DFT (LDA) gives rock-salt KI a static permittivity of 5.0. In the lab, it shows a static permittivity of 5.09 (rock salt).
rVV10 gives KAg₂SbS₃ (#2) a lattice constant a of 6.832 Å, a lattice constant b of 9.480 Å, a lattice constant c of 10.934 Å, a cell angle α of 90.46 degrees, a cell angle β of 93.38 degrees and a cell angle γ of 90.64 degrees.
r²SCAN+D3 gives Li (Im-3m) a volume of 20.1 Å³ per atom. As measured, it has a volume of 21.63 Å³/atom (293 K, diffraction).
SCAN predicts that Cr₃Ir (#223) has a volume of 12.7 Å³ per atom. As measured, Cr3Ir (Pm-3n) has a volume of 12.85 Å³/atom (diffraction).
revTPSS predicts that AlOCl (Pmmn) (remark: it relaxed far from the starting structure) has a lattice constant a of 3.154 Å, a lattice constant b of 3.646 Å and a lattice constant c of 9.490 Å. In the lab, it shows a = 3.61, b = 3.62, c = 7.67 Å (diffraction, on the paper's own axes).
RPBE gives C15 NbCr2 (Fd-3m) an elastic constant C33 of 291 GPa, an elastic constant C44 of 69.6 GPa and an elastic constant C66 of 69.6 GPa.
PBE0 gives halite (NaCl) a highest phonon at Γ with LO-TO splitting of 255 cm⁻¹ and a LO phonon at Γ of 255 cm⁻¹. Experiment gives NaCl (Fm-3m) a zone-centre LO phonon of 264 cm⁻¹ (cubic).
DFT (r2SCAN) gives kamiokite (Fe₂Mo₃O₈) an energy of formation of -1.90 eV per atom.
r²SCAN+D4 gives CdI2-type TiCl₂ (#164) a volume of 22.2 Å³ per atom.
HSE06+D3 predicts that cubic Hf₃N₄ (#220) has a volume of 10.4 Å³ per atom. As measured, it has a volume of 10.75 Å³/atom (diffraction).
MS2 predicts that tetragonal TiBe₁₂ has an elastic constant C33 of 311 GPa, an elastic constant C44 of 133 GPa and an elastic constant C66 of 119 GPa.
optB88-vdW predicts that paraelectric SbSI (#62) has a theoretical least direct gap of 1.62 eV. When it is measured, the smallest direct gap is 1.88 eV (paraelectric, along c, 298 K, E parallel to c, absorption edge).